DFT results

Formula & Space group & Case & Method & Remark & Calculated band gap [eV] & expt. \\
\hline
Al3GaN4 & Pm-3m & at 16 GPa & SCAN & - & 2.88 & Al0.75Ga0.25N (alloy, wurtzite, P63mc): band gap 5.25 eV (film, 300 K, deep-UV photoluminescence) \\
WBiI & P-6m2 & at 4 GPa & rev-vdW-DF2 & - & 0.00 & - \\
Sn2Ge3Se3Te2 & R3m & +1.2% uniaxial strain along [010] & HSE & doubtful: the step to a band edge, which was taken from another method's bands, may not hold here & 0.17 & - \\
B2 AlRu & - & - & WC+SOC & - & 0.00 & band gap 0 eV (metallic, no gap) \\
wurtzite AlP & P63mc & - & GW (G0W0 from LDA) & - & 2.77 & AlP (zincblende, F-43m): band gap 2.45 eV (298 K, indirect) \\
GaTaSe4 & P2/m & +3% uniaxial strain along [001], other dimensions held & rev-vdW-DF2 & - & 0.00 & - \\
LaNa2O4Y & C2/m & under uniaxial strain of -3% in the [100] direction, other dimensions fixed & r²SCAN & - & 4.68 & - \\
Al2N3Sc & P3m1 & in the GaAl2N3 lattice & HSE & - & 4.16 & - \\
Al2F9Sc & P4/mmm & - & LAK & - & 6.76 & - \\
ordered Hf0.5Ti0.5O2 & C2/m & - & HSE & - & 4.32 & Hf0.5Ti0.5O2 (orthorhombic, Pbcn): optical gap 3.42 eV (film, annealed, indirect allowed transition, XPS Hf:Ti 0.38:0.62, optical absorption) \\
LiNbO3 & C2/m & under uniaxial strain of +1.6% in the [010] direction & rev-vdW-DF2 & - & 3.53 & unstrained LiNbO3 (trigonal, R3c): band gap 4.0 eV \\
AlAsGaN & Pmm2 & under uniaxial strain of +1.5% in the [100] direction, other dimensions fixed & GGA-PBE & - & 0.00 & - \\
C4N2Ta3Ti3 & P4mm & +3.6% shear, axes [110] and [001] & GGA-PBE & - & 0.00 & - \\
AuCl6Cs2In & Pmn21 & under 2 GPa & DFT-LDA & - & 0.84 & - \\
BiSbSe2Te & R3m & +1.5% biaxial strain in the (0001) plane, other dimensions held & LDA (VWN) & - & 0.28 & unstrained BiSbSe2Te (alloy, R-3m): band gap 0.16 eV (300 K, onset of infrared transmittance) \\
Ag3GaIn3Sb & Pm & in the Ag3In3SnSb lattice & LAK & - & 0.00 & - \\
HfTaMoC3 & C2/m & - & vdW-DF-cx & - & 0.00 & - \\
1T-HfS2 & P-3m1 & -2% uniaxial strain along [1-100] & GW (G0W0 from LDA) & - & 1.76 & unstrained HfS2 (P-3m1): band gap 1.9 eV \\
ordered NbAs0.5P0.5 & Imm2 & - & optB88-vdW & - & 0.00 & - \\
zinc-blende GaN & F-43m & +1.5% uniaxial strain along [111] & GW (G0W0 from PBE) & - & 2.59 & unstrained GaN (cubic, F-43m): band gap 3.23 eV (300 K) \\
Cu2Ni & Fm-3m & - & HSE03 & - & 0.00 & - \\
CdPb3Se6Sn2 & Cmmm & - & MS2 & - & 0.00 & - \\
C15 V2Zr & - & +2.4% biaxial strain in (001), no Poisson relaxation & LAK & - & 0.00 & unstrained V2Zr (Fd-3m): band gap 0 eV (a metal, no gap) \\
LaLuRb2S4 & C2/m & - & r²SCAN & - & 2.82 & - \\
ordered Hf0.5Zr0.5O2 & Pc & - & BLYP & - & 3.98 & - \\
ClIn2P & P-6m2 & - & GW (G0W0 from PBE) & - & 1.11 & - \\
C2N4Nb3W3 & Cm & +2.25% isotropic strain within the (001) plane & RPBE & - & 0.00 & - \\
AlIn2O6Sc & R3 & under 10 GPa & HSE & - & 4.90 & - \\
SnGe3SSe3 & Pm & at 4 GPa & DFT-LDA & - & 0.20 & - \\
Al2BiLaO6 & R32 & +1.5% isotropic strain within the (0001) plane & revPBE+D3(BJ) & - & 2.35 & - \\
TaNbO4 & Cmmm & at 2.5 GPa & r²SCAN & - & 0.00 & - \\
W4SeTe7 & P3m1 & -1% biaxial strain in the (0001) plane & HSE06@PBE & - & 1.04 & - \\